DFT results

* RhAl3S6 (space group R-3, No. 148), +0.8% uniaxial strain along [0001]: PET-OMat-S (machine-learned potential) atomic volume 18 Å³ per atom
* orthorhombic SiS2 (space group Ibam): r2SCAN+D4 theoretical band-gap energy 3.2 eV
* CaAgLaGa (space group F-43m, No. 216): PET-OMat-S (machine-learned potential) GH 21.58 GPa, E_Hill 56.00 GPa, C11 65.37 GPa, C12 36.34 GPa, C44 28.16 GPa, νH 0.297
* Al5As4Sb (space group I-4m2): DFT-PBEsol Debye temperature from elastic constants 354.8 K
* BeMgSe2 (space group I-42d): DFT (LDA) me* 0.38 mₑ
* WRu4Al3 (space group I4/mmm, No. 139): DFT-r2SCAN (remark: without LO-TO splitting) highest optical phonon frequency at Γ 377 cm^-1
* VIr2Rh (space group P4/mmm, No. 123), +1% biaxial strain in the (110) plane: DFT-r2SCAN lattice constant a 3.818 Å, unit-cell edge length c 3.812 Å, crystallographic density Dx 16.09 g/cm3, mean nearest-neighbour distance 2.679 Å, minimum first-shell distance around V 2.679 Å, longest V bond length in the first coordination shell 2.720 Å
* B4N2PAs (space group R3m, No. 160): DFT-HSE06 atomic volume 9 Å³ per atom
* PtNi5Sn2 (space group I4/mmm, No. 139): DFT-HSE06 (remark: doubtful: it includes the strain energy of another functional's geometry) heat of formation -0.2 eV atom⁻¹
* Ba3Zn2 (space group P-3m1): DFT-r2SCAN intrinsic resistivity at 300 K 135 micro-ohm cm
* AgBC4N4 (space group P-43m), -3% uniaxial strain along [001], other dimensions held: HISS theoretical direct gap Eg,dir 6.693 eV
* Ba2LuPO6 (space group Fm-3m): MACE-MPA-0+D3(BJ) (machine-learned potential) heat of formation -3.0 eV atom⁻¹
* Al4PAs3 (space group Amm2), at 6 GPa: DFT-PBEsol (remark: without LO-TO splitting) highest optical phonon frequency at Γ 442 cm^-1
* YSc2InN4 (space group P4/mmm, No. 123): DFT-PBEsol (remark: doubtful) hole effective mass (harmonic mean over directions) 0.549 mₑ
* α2-Ti3Al: PET-OMAD-S (machine-learned potential) (remark: without LO-TO splitting) highest optical phonon frequency at Γ 312 cm^-1
* Ta3B4 (space group Immm, No. 71): DFT-r2SCAN intrinsic resistivity at 300 K 10 micro-ohm cm
* CoIn (space group Pm-3m, No. 221), on the lattice of RhIn: PBEsol+SOC theoretical band-gap energy 0.0 eV
* Ba2H3Br (space group P-3m1): r2SCAN+D3(BJ) heat of formation -1.2 eV atom⁻¹
* CoNi3Pd2 (space group P2/m, No. 10): HISS (remark: doubtful: the cell isn't fully relaxed) DOS within ~0.2 eV of EF 0.251 states/eV per atom, DOS spin polarization near EF -29.99 %, highest spin magnetic moment among all atomic sites 2.319 μB
* CrMoSi4C6 (space group P3m1): DFT-HSE06 magnetization M 0.2 Bohr magnetons per atom
* TiVRhPt (space group Pmmm, No. 47): GAM DOS within ~0.4 eV of EF 1.197 states/eV per atom, mixing energy relative to V2RhPt and Ti2RhPt in the P4/mmm structure 22.79 meV per atom
* Cs2SF4Cl2 (space group I4/m, No. 87): DFT-PBEsol static dielectric constant κ 12
* MgMnPt2 (space group Pmmm, No. 47), at 4.5 GPa: PBEsol+DMFT largest lasting magnetic moment of any d shell in the paramagnetic regime 3.908 μB, max. instantaneous d moment 4.004 μB
* rock-salt SrO (space group Fm-3m), +1.6% biaxial strain in the (001) plane, other dimensions held: r2SCAN+D3(BJ)-ATM (remark: without LO-TO splitting) highest optical phonon frequency at Γ 225 cm^-1 [experimental value: unstrained SrO (Fm-3m): highest zone-centre phonon = 224 cm⁻¹]
* Al2AsSb (space group P-4m2, No. 115), +1.2% biaxial strain in the (001) plane: DFT-r2SCAN (remark: without LO-TO splitting) highest optical phonon frequency at Γ 357 cm^-1
* SrSi2 (space group Pnma, No. 62): DFT-PBEsol (remark: doubtful) static dielectric constant κ 23
* Rb2SeBr4I2 (space group C2/m, No. 12): BEEF-vdW lowest zone-center optical phonon frequency (negative if imaginary) 11.49 cm^-1
* Pt4S2Se5Te (space group P3m1), +1% biaxial strain in the (0001) plane: optB88-vdW DOS within ~0.4 eV of EF 0.279 states/eV per atom
* MgZn6O7 (space group R3m, No. 160): DFT-PBEsol heat of formation -1.6 eV atom⁻¹
* Al3P2As (space group P3m1, No. 156): r2SCAN+rVV10 theoretical band-gap energy 1.6 eV
* InGa2BSb4 (space group Pm, No. 6), +3% biaxial strain in the (001) plane: DFT-HSE06 atomic volume 29 Å³ per atom
* LiAg3I4 (space group I-42m, No. 121), +1% biaxial strain in the (001) plane: DFT-PBEsol strain energy 0.339 meV per atom, average in-plane normal stress (+ tensile, − compressive) 0.164 GPa